First-principles data

| formula | space group | functional | electronic band gap at the r2SCAN level without SOC [eV] | lab value |
|---|---|---|---|---|
| magnesium carbonate | P321 | r²SCAN | 5.65 | - |
| potassium scandium tin sulfide (K3Sc3SnS8) | R-3m | r²SCAN | 0.94 | - |
| C20H22F4O6S2 | C2 | r²SCAN | 4.45 | - |
| C3H6BiN9O | P2_1/c | r²SCAN | 3.02 | - |
| cesium hexabromobismuthate(III) | P4_2/m | r²SCAN | 3.80 | - |
| rubidium magnesium bromide (Rb3Mg2Br7) | Cmmm | r²SCAN | 4.10 | - |
| NaAu(IO3)4 | P2_1/c | r²SCAN | 2.48 | NaAu(IO3)4 (P1): band gap = 2.6 eV |
| LiB2AsO6 | R-3 | r²SCAN | 4.48 | - |